At the PBE level, SrTiO3 (Pm-3m) (on the lattice of SrNbO3) shows a νH of 0.201, a longitudinal sound velocity vl (polycrystalline) of 6.989 km s⁻¹, an aggregate shear-wave velocity VS of 4.275 km s⁻¹ and a Debye temperature ΘD from the average sound velocity of 591.6 K. As measured, SrTiO3 (Pm-3m) has a Debye temperature of 515 K (from heat capacity below 9 K, on a single crystal). As measured, unstrained SrTiO3 (Pm-3m) has a Poisson's ratio of 0.24. As measured, unstrained SrTiO3 (perovskite structure, Pm-3m) has a longitudinal speed of sound of 8.03 km/s (polycrystal). As measured, unstrained SrTiO3 (perovskite, cubic, Pm-3m) has a transverse speed of sound of 4.778 km/s (298 K, Hill average of single-crystal constants, ultrasonic pulse).

At the SevenNet-0 (machine-learned potential) level, monoclinic MoSi₈W₃ (No. 12) (pressure: 2 GPa) shows a volume per atom of 13.6 Å3/atom.

At the PBEsol level, tetragonal Ni₂Si₂Y (No. 139) (+1.6% strain along [100], no Poisson relaxation) shows a mean NN distance of 2.437 Å, a distance from yttrium to the closest atom in its first coordination shell of 3.050 Å and a first-shell Y bond distance (max.) of 3.103 Å.

At the PBE level, orthorhombic CGeSnTi (No. 25) ((001)-plane biaxial strain: -1%) shows a first-shell C bond distance (max.) of 2.163 Å and a relative change in the (001) interplanar spacing of 0.899 %.